With HSE, we obtain for substitutional In on the Si site (In_Si) in Ag2HgSiS3Se [Cm] (1 in 4) a calculated largest spacing between adjacent energy levels near the Fermi level of 1.293 eV and a calculated energy gap between occupied and unoccupied states of 0.000 eV.
Calculations on substitutional Lu on the Cd site (Lu_Cd) in cadmium carbodiimide (CdCN2) [R-3m] (1 in 13) with PBEsol+D3 yield a calculated largest spacing between adjacent energy levels near the Fermi level of 2.347 eV and a calculated energy gap between occupied and unoccupied states of 0.000 eV.
With r2SCAN+D4, we obtain for substitutional O on the F site (O_F) in cubic perovskite cesium strontium trifluoride (1 in 21) (remark: doubtful) a calculated largest spacing between adjacent energy levels near the Fermi level of 3.420 eV.
Calculations on Hg2Zn2Se3Te [P-4m2] with HISS yield a calculated largest spacing between adjacent energy levels near the Fermi level of 0.934 eV and a calculated energy gap between occupied and unoccupied states of 0.934 eV.
Calculations on Cd3HgSe2Te2 [Cm] with HSE yield a calculated largest spacing between adjacent energy levels near the Fermi level of 0.949 eV and a calculated energy gap between occupied and unoccupied states of 0.949 eV.
Calculations on substitutional Br on the S site (Br_S) (next to 2 Cd and 2 Zn) in Cd3Zn3S2Se4 [Pm] (1 in 4) with r2SCAN+rVV10 yield a calculated largest spacing between adjacent energy levels near the Fermi level of 1.066 eV and a calculated energy gap between occupied and unoccupied states of 0.000 eV.
Calculations on substitutional S on the O site (S_O) (site 2 of 3) in calcium magnesium oxide (CaMg3O4) [Pmmm] (1 in 16) with DFT-LDA yield a calculated largest spacing between adjacent energy levels near the Fermi level of 3.678 eV and a calculated energy gap between occupied and unoccupied states of 3.678 eV.
With GGA-PBEsol, we obtain for a sheet of HfZr2S3Se3 a calculated largest spacing between adjacent energy levels near the Fermi level of 0.560 eV and a calculated energy gap between occupied and unoccupied states of 0.560 eV.
With HSE, we obtain for a neutral native F interstitial (F_i) in cesium silver zirconium fluoride (CsAgZrF6) [P312] (27-atom cell) a calculated largest spacing between adjacent energy levels near the Fermi level of 3.343 eV, a calculated energy gap between occupied and unoccupied states of 2.357 eV, a total spin moment m_s of the cell of 1 Bohr magnetons and a largest single-site spin moment (m_max) of 0.632 Bohr magnetons.
Calculations on GeS2 [Fdd2] with TM yield a calculated largest spacing between adjacent energy levels near the Fermi level of 2.675 eV and a calculated energy gap between occupied and unoccupied states of 2.675 eV. In the lab, GeS2 (phase not stated) shows a band gap of 3.4 eV.
With r2SCAN+D3(BJ), we obtain for a neutral Se vacancy (site 4 of 7) in HfSn3SSe7 [P3m1] (36-atom cell) a calculated largest spacing between adjacent energy levels near the Fermi level of 0.585 eV and a calculated energy gap between occupied and unoccupied states of 0.585 eV.
With PBEsol+D3, we obtain for substitutional H on the O site (H_O) (6-fold site) in barium magnesium oxide (BaMgO2) [P4/nmm] (1 in 16) a calculated largest spacing between adjacent energy levels near the Fermi level of 2.666 eV and a calculated energy gap between occupied and unoccupied states of 0.000 eV.
With HSE, we obtain for neutral F at an interstitial site (F_i) in Mg2Zn2S3Te [P3m1] (32-atom cell) (remark: doubtful) a calculated largest spacing between adjacent energy levels near the Fermi level of 1.029 eV, a total spin moment m_s of the cell of 0.000 Bohr magnetons and a largest single-site spin moment (m_max) of 0.000 Bohr magnetons.
Calculations on neutral Li at an interstitial site (Li_i) in InGa4P2As3 [I-4m2] (50-atom cell) with HSE yield a calculated largest spacing between adjacent energy levels near the Fermi level of 1.425 eV and a calculated energy gap between occupied and unoccupied states of 0.000 eV.
With r²SCAN, we obtain for Sb substituting for Te (next to 3 In, 2 Pb and 1 Th) in ThIn2PbTe4 [P2/m] (1 in 16) a calculated largest spacing between adjacent energy levels near the Fermi level of 0.398 eV and a calculated energy gap between occupied and unoccupied states of 0.000 eV.
With DD-PBE0, we obtain for CsLi2Br3 [P-4m2] a calculated largest spacing between adjacent energy levels near the Fermi level of 7.355 eV and a calculated energy gap between occupied and unoccupied states of 7.355 eV.
With HSE, we obtain for a neutral Se antisite on the S site (Se_S) (site 1 of 2) in Pb6S2Se3Te [P3m1] (36-atom cell) a calculated largest spacing between adjacent energy levels near the Fermi level of 0.851 eV and a calculated energy gap between occupied and unoccupied states of 0.851 eV.
Calculations on substitutional Nb on the Cu site (Nb_Cu) in delafossite YCuO2 [R-3m] (14.3% Nb) with GW (G0W0@r2SCAN) (remark: doubtful: the cells may differ in a second way, such as a distortion that only some of them made, so their differences needn't come from the stated change) yield a calculated largest spacing between adjacent energy levels near the Fermi level of 1.065 eV and a calculated energy gap between occupied and unoccupied states of 1.065 eV. In experiments on undoped YCuO2 (phase not stated), the optical gap is 3.5 eV.
Calculations on a neutral In-on-Al antisite in In2Al2NP3 [Pmm2] (32-atom cell) with HSE yield a calculated largest spacing between adjacent energy levels near the Fermi level of 0.788 eV and a calculated energy gap between occupied and unoccupied states of 0.788 eV.
With DSH, we obtain for substitutional vanadium on the Ta site in thallium tantalum fluoride (TlTaF6) [Fm-3m] (1 in 4) (remark: doubtful) a calculated largest spacing between adjacent energy levels near the Fermi level of 5.855 eV.
With HSE, we obtain for substitutional Rb on the Cs site (Rb_Cs) in cesium thallium indium iodide (CsTlIn2I4) [P2/m] (1 in 4) a calculated largest spacing between adjacent energy levels near the Fermi level of 2.770 eV and a calculated energy gap between occupied and unoccupied states of 2.770 eV.
Calculations on barium tungsten nitride (BaWN3) [P1] with DD-r2SCANH yield a calculated largest spacing between adjacent energy levels near the Fermi level of 1.940 eV and a calculated energy gap between occupied and unoccupied states of 1.940 eV.
Calculations on Na2Te2O7 [Imma] with r²SCAN yield a calculated largest spacing between adjacent energy levels near the Fermi level of 1.605 eV and a calculated energy gap between occupied and unoccupied states of 1.605 eV.
Calculations on substitutional C on the O site (C_O) (2-fold site) in copper(II) metasilicate (CuSiO3) [Pmma] (1 in 24) with r2SCAN+D3(BJ) (remark: not the ground state) yield a calculated largest spacing between adjacent energy levels near the Fermi level of 0.660 eV and a calculated energy gap between occupied and unoccupied states of 0.660 eV. Experiment gives undoped CuSiO3 (dehydrated dioptase, R-3) a band gap of 3.52 eV (powder, 300 K, UV-VIS reflectance).